DFT results

When U2CoC2 (I4/mmm) is calculated with r²SCAN, the D(E) averaged from about 0.2 eV below to about 0.2 eV above EF is 1.238 states/eV per atom, the C11 is 248.6 GPa, the C12 is 197.0 GPa, the C13 is 96.16 GPa, the C33 is 317.3 GPa and the C44 is -3.05 GPa. When monoclinic Cd₂Ge₂PAs₃ (No. 5) is calculated with GGA-PBEsol, the formation enthalpy is -0.05 eV/atom. When RbSbV2O6 (I-42m) is calculated with rSCAN, the net spin moment is 0.20 μ_B/atom. When CO2 (Pnma) is calculated with PBEsol+D3(BJ), the cell volume per atom is 14.2 Å3/atom. In experiments on CO2 (Pa-3), the volume is 14.82 Å³/atom (150 K, diffraction). When monoclinic CuCo₅ (No. 12) is calculated with SevenNet-l3i5 (machine-learned potential), the cell volume per atom is 11.0 Å3/atom. When monoclinic Al₇P₆Sb (No. 8) is calculated with GGA-PBEsol (remark: doubtful), the me* is 0.32 m_e. We ran HSE on monoclinic Rh₆NiCu (No. 12) and found that its D(E) averaged from about 0.2 eV below to about 0.2 eV above EF is 0.618 states/eV per atom, its electron spin polarization in an energy window around EF is -13.44 % and its max. atomic spin moment ms is 1.460 μ_B. We ran PET-OMAD-S (machine-learned potential) on orthorhombic CaCu₂TiS₄ (No. 23) (at 3 GPa) and found that its cell volume per atom is 17.8 Å3/atom. We ran mTASK on triclinic C₁₄H₁₄Cl₂ZnN₂O (No. 2) and found that its calculated electronic band gap is 2.70 eV. When tetragonal Cr₃RuAl₄ (No. 123) is calculated with r²SCAN, the reflectance at 589 nm is 47.71 %, the index of refraction n for 589 nm light is 3.454, the extinction coefficient κ (λ = 589 nm) is 2.566, the index of refraction n for 193 nm light is 2.359 and the extinction coefficient κ (λ = 193 nm) is 1.888. We ran r²SCAN on monoclinic Co₃Ni₃Ge₂Si₄ (No. 6) and found that its cell volume per atom is 11.7 Å3/atom. We ran PET-OMat-S (machine-learned potential) on tetragonal CrPt₄PdP (No. 123) (remark: without LO-TO splitting) and found that its ω_max(Γ) is 328 cm^-1. We ran GGA-PBEsol on NaSeO4 (P-1) and found that its me* is 0.96 m_e. We ran BEEF-vdW on monoclinic CsSnH (No. 11) and found that its lowest ω_opt(Γ) (< 0 if imaginary) is 42.04 cm^-1. We ran GGA-PBEsol on rhombohedral InGa₃BAs₅ (No. 160) (at 6 GPa) and found that its cell volume per atom is 20.4 Å3/atom. We ran HSE06+D3 on orthorhombic C₁₄H₈N₂Se₃ (No. 29) (at 8 GPa) and found that its cell volume per atom is 9.4 Å3/atom. In experiments on C14H8N2Se3 (Pca21) at ambient pressure, the volume is 12.67 Å³/atom (296 K, diffraction).